Task: estimate the WC result for CsH (Pm-3m, no. 221) (+3% biaxial strain in the (111) plane).
Answer: directional harmonic mean hole mass ⟨1/m$_{h}$*⟩⁻¹ 0.427 m₀

Task: estimate the PET-OMat-S (machine-learned potential) result for Ni$_{3}$Co$_{4}$Ag (Cm, no. 8).
Answer: lowest optical phonon frequency at Γ (imaginary shown as negative) 90.69 cm^-1

Q: What does PET-OMat-S (machine-learned potential) give for Na2CuF4 (P21/c) (+1.2% biaxial strain in the (010) plane)?
A: The cell volume per atom is 13 Å³ per atom.
In the lab, unstrained Na2CuF4 (P21/c) shows a volume of 12.26 Å³/atom (diffraction).

Task: estimate the AM05 result for rock-salt CdTe (-1.5% biaxial strain in the (110) plane).
Answer: cell volume per atom 27 Å³ per atom
In experiments on unstrained CdTe (F-43m), the volume is 34.01 Å³/atom (diffraction).